crystal; space group; system; theory; remark; result; experiment
intermetallic Ba₆MgLi; I4/mmm; -; PET-OMat-S (machine-learned potential); -; "elastic constant C44 8.57 GPa; Poisson's ratio (Hill average) 0.225; longitudinal speed of sound in a polycrystal 2.297 km/s; transverse speed of sound in a polycrystal 1.368 km/s; elastic Debye temperature 119.8 K"; -
intermetallic Sc₂NiAl₃; R-3m; -; MACE-MPA-0 (machine-learned potential); -; "elastic constant C44 65.54 GPa; Poisson's ratio (Hill average) 0.250; longitudinal speed of sound in a polycrystal 7.147 km/s; transverse speed of sound in a polycrystal 4.126 km/s; elastic Debye temperature 532.8 K"; -
Cs₂USe₄ (cesium uranium selenide); I4/mmm; -; SevenNet-0 (machine-learned potential); -; "elastic constant C44 0.86 GPa; Poisson's ratio (Hill average) 0.378"; -
V2Ag5; I4/mmm; -; MACE-MPA-0 (machine-learned potential); doubtful: it relaxed to a cell whose proportions differ from the given one's by over 8%; "elastic constant C44 35.68 GPa; Poisson's ratio (Hill average) 0.394; longitudinal speed of sound in a polycrystal 3.555 km/s; transverse speed of sound in a polycrystal 1.489 km/s; elastic Debye temperature 196.1 K"; -
intermetallic La₂AgPb; Fm-3m; -; DFT-r2SCAN; -; "elastic constant C44 20.13 GPa; Poisson's ratio (Hill average) 0.372; longitudinal speed of sound in a polycrystal 3.000 km/s; transverse speed of sound in a polycrystal 1.353 km/s; elastic Debye temperature 145.9 K"; -
Mg₃RuPd₂Ge₃ (magnesium ruthenium palladium germanide); P-62m; -; PET-OMAD-S (machine-learned potential); -; "elastic constant C44 55.83 GPa; Poisson's ratio (Hill average) 0.313; longitudinal speed of sound in a polycrystal 4.970 km/s; transverse speed of sound in a polycrystal 2.594 km/s; elastic Debye temperature 344.5 K"; -
NaFe₂Sb₂ (sodium iron antimonide); I4/mmm; -; DFT-PBEsol; -; "elastic constant C44 9.55 GPa; largest spin moment on one atom 2.058 μB"; -
intermetallic MnRu₂In₃; P4/mmm; -; PET-OMat-S (machine-learned potential); -; "elastic constant C44 66.01 GPa; Poisson's ratio (Hill average) 0.304; longitudinal speed of sound in a polycrystal 4.353 km/s; transverse speed of sound in a polycrystal 2.308 km/s; elastic Debye temperature 297.4 K"; -
Hg₅S₂Te₃; I-4m2; -; PET-OMat-S (machine-learned potential); -; "elastic constant C44 16.44 GPa; Poisson's ratio (Hill average) 0.354; longitudinal speed of sound in a polycrystal 2.722 km/s; transverse speed of sound in a polycrystal 1.294 km/s; elastic Debye temperature 135.4 K"; -
Mg2Mn2S3Te; R3m; -; PET-OMat-S (machine-learned potential); -; "elastic constant C44 13.72 GPa; Poisson's ratio (Hill average) 0.347; longitudinal speed of sound in a polycrystal 4.791 km/s; transverse speed of sound in a polycrystal 2.316 km/s; elastic Debye temperature 264.6 K"; -
RbKZnTe; F-43m; on the lattice of RbKHgTe; DFT-PBEsol; -; "elastic constant C44 11.69 GPa; Poisson's ratio (Hill average) 0.253; longitudinal speed of sound in a polycrystal 2.671 km/s; transverse speed of sound in a polycrystal 1.536 km/s; elastic Debye temperature 153.9 K"; -
Hg₃Zn₃S₂Se₄; P3m1; -; DFT-PBEsol; -; "elastic constant C44 16.45 GPa; Poisson's ratio (Hill average) 0.353; longitudinal speed of sound in a polycrystal 3.583 km/s; transverse speed of sound in a polycrystal 1.709 km/s; elastic Debye temperature 197.0 K"; -
intermetallic Pt₂Co₄Pd; R3m; -; MACE-MPA-0 (machine-learned potential); -; "elastic constant C44 59.52 GPa; Poisson's ratio (Hill average) 0.328; longitudinal speed of sound in a polycrystal 4.901 km/s; transverse speed of sound in a polycrystal 2.481 km/s; elastic Debye temperature 349.1 K"; -
In₄Ga₃AlP₈ (indium gallium aluminum phosphide); P-4m2; -; PET-OMat-S (machine-learned potential); -; "elastic constant C44 48.73 GPa; Poisson's ratio (Hill average) 0.268; Vickers hardness (empirical estimate) 5.645 GPa; longitudinal speed of sound in a polycrystal 5.324 km/s; transverse speed of sound in a polycrystal 2.997 km/s; elastic Debye temperature 346.5 K"; -
intermetallic HfTa₆Nb₂; P-3m1; -; PET-OMat-S (machine-learned potential); -; "elastic constant C44 35.23 GPa; Poisson's ratio (Hill average) 0.410; longitudinal speed of sound in a polycrystal 3.788 km/s; transverse speed of sound in a polycrystal 1.479 km/s; elastic Debye temperature 188.1 K"; -
Ag; Fm-3m; -; DFT (LDA); -; "elastic constant C44 61.82 GPa; Poisson's ratio (Hill average) 0.373; longitudinal speed of sound in a polycrystal 4.094 km/s; transverse speed of sound in a polycrystal 1.840 km/s; elastic Debye temperature 244.6 K"; C44 = 46.1 GPa (single crystal), Poisson's ratio = 0.38 (298 K), longitudinal speed of sound = 3.65 km/s (polycrystal, 295 K), transverse speed of sound = 1690 m/s (fcc), Debye temperature = 225 K (fcc, bulk value)
Cd₂GaBiO₆ (cadmium gallium bismuth oxide); R3; -; DFT-PBEsol; -; "elastic constant C44 55.25 GPa; Poisson's ratio (Hill average) 0.320; longitudinal speed of sound in a polycrystal 5.259 km/s; transverse speed of sound in a polycrystal 2.707 km/s; elastic Debye temperature 390.9 K"; -
Zr2MnIr2CoAl2; P-4m2; -; MACE-MPA-0 (machine-learned potential); -; "elastic constant C44 99.98 GPa; Poisson's ratio (Hill average) 0.328; longitudinal speed of sound in a polycrystal 5.117 km/s; transverse speed of sound in a polycrystal 2.587 km/s; elastic Debye temperature 346.8 K"; -
YZrSbO6; P312; -; SevenNet-l3i5 (machine-learned potential); -; "elastic constant C44 68.26 GPa; Poisson's ratio (Hill average) 0.301; longitudinal speed of sound in a polycrystal 6.420 km/s; transverse speed of sound in a polycrystal 3.428 km/s; elastic Debye temperature 475.8 K"; -
In₄NPAs₂; P-4m2; -; DFT-r2SCAN; -; "elastic constant C44 40.19 GPa; Poisson's ratio (Hill average) 0.308; Vickers hardness (empirical estimate) 4.829 GPa; longitudinal speed of sound in a polycrystal 4.520 km/s; transverse speed of sound in a polycrystal 2.380 km/s; elastic Debye temperature 274.5 K"; -
Sr₂AsBr; R-3m; on the lattice of Sr2AsCl; SevenNet-l3i5 (machine-learned potential); -; "elastic constant C44 21.05 GPa; Poisson's ratio (Hill average) 0.311; longitudinal speed of sound in a polycrystal 3.733 km/s; transverse speed of sound in a polycrystal 1.953 km/s; elastic Debye temperature 205.2 K"; -
Mn₂CrSnS₆ (manganese chromium tin sulfide); R3; -; SevenNet-0 (machine-learned potential); -; "elastic constant C44 22.07 GPa; Poisson's ratio (Hill average) 0.278; longitudinal speed of sound in a polycrystal 4.195 km/s; transverse speed of sound in a polycrystal 2.328 km/s; elastic Debye temperature 291.4 K"; -
Y2PtAuGa4Al8; I4/mmm; -; SevenNet-l3i5 (machine-learned potential); -; "elastic constant C44 17.15 GPa; Poisson's ratio (Hill average) 0.402; longitudinal speed of sound in a polycrystal 4.510 km/s; transverse speed of sound in a polycrystal 1.827 km/s; elastic Debye temperature 231.2 K"; -
Fe4IrCoSi2; P-4m2; -; SevenNet-l3i5 (machine-learned potential); -; "elastic constant C44 109.9 GPa; Poisson's ratio (Hill average) 0.411; longitudinal speed of sound in a polycrystal 5.976 km/s; transverse speed of sound in a polycrystal 2.322 km/s; elastic Debye temperature 347.4 K"; -
intermetallic WRhPd₆; P4/mmm; -; SevenNet-l3i5 (machine-learned potential); -; "elastic constant C44 82.49 GPa; highest zone-centre vibration of the computed cell 207.7 cm⁻¹; Poisson's ratio (Hill average) 0.367; longitudinal speed of sound in a polycrystal 4.677 km/s; transverse speed of sound in a polycrystal 2.142 km/s; elastic Debye temperature 288.9 K"; -
BeFe₂Si (beryllium iron silicide); P4/mmm; -; DFT-r2SCAN; doubtful: differences from other cells or methods may come from unequal k-meshes, smearings or other settings; elastic constant C44 156.4 GPa; -
intermetallic Cr₈Pt; I4/mmm; -; SevenNet-l3i5 (machine-learned potential); -; "elastic constant C44 83.18 GPa; Poisson's ratio (Hill average) 0.387; longitudinal speed of sound in a polycrystal 5.924 km/s; transverse speed of sound in a polycrystal 2.544 km/s; elastic Debye temperature 372.4 K"; -
MgBeCd₂Te₄ (magnesium beryllium cadmium telluride); P3m1; -; PET-MAD-S 1.6 (machine-learned potential); -; "elastic constant C44 11.83 GPa; Poisson's ratio (Hill average) 0.336; longitudinal speed of sound in a polycrystal 3.442 km/s; transverse speed of sound in a polycrystal 1.710 km/s; elastic Debye temperature 180.7 K"; -
Al₂PAs; R-3m; on the lattice of Ga2PAs; PET-OMat-S+D3(BJ) (machine-learned potential); -; "elastic constant C44 31.07 GPa; Poisson's ratio (Hill average) 0.289; longitudinal speed of sound in a polycrystal 6.460 km/s; transverse speed of sound in a polycrystal 3.517 km/s; elastic Debye temperature 417.9 K"; -
intermetallic V₂Mn; I4/mmm; -; MACE-MPA-0 (machine-learned potential); -; "elastic constant C44 89.33 GPa; Poisson's ratio (Hill average) 0.307; longitudinal speed of sound in a polycrystal 7.176 km/s; transverse speed of sound in a polycrystal 3.788 km/s; elastic Debye temperature 544.4 K"; -
KYCoCl₆ (potassium yttrium cobalt chloride); P312; -; DFT-PBEsol; -; "elastic constant C44 7.16 GPa; largest spin moment on one atom 2.466 μB; Poisson's ratio (Hill average) 0.322; longitudinal speed of sound in a polycrystal 3.251 km/s; transverse speed of sound in a polycrystal 1.667 km/s; elastic Debye temperature 183.0 K"; -
Mn₂Ta₂CSi₂; I4/mmm; -; PET-OMat-S (machine-learned potential); -; "elastic constant C44 77.73 GPa; Poisson's ratio (Hill average) 0.284; longitudinal speed of sound in a polycrystal 5.877 km/s; transverse speed of sound in a polycrystal 3.228 km/s; elastic Debye temperature 458.4 K"; -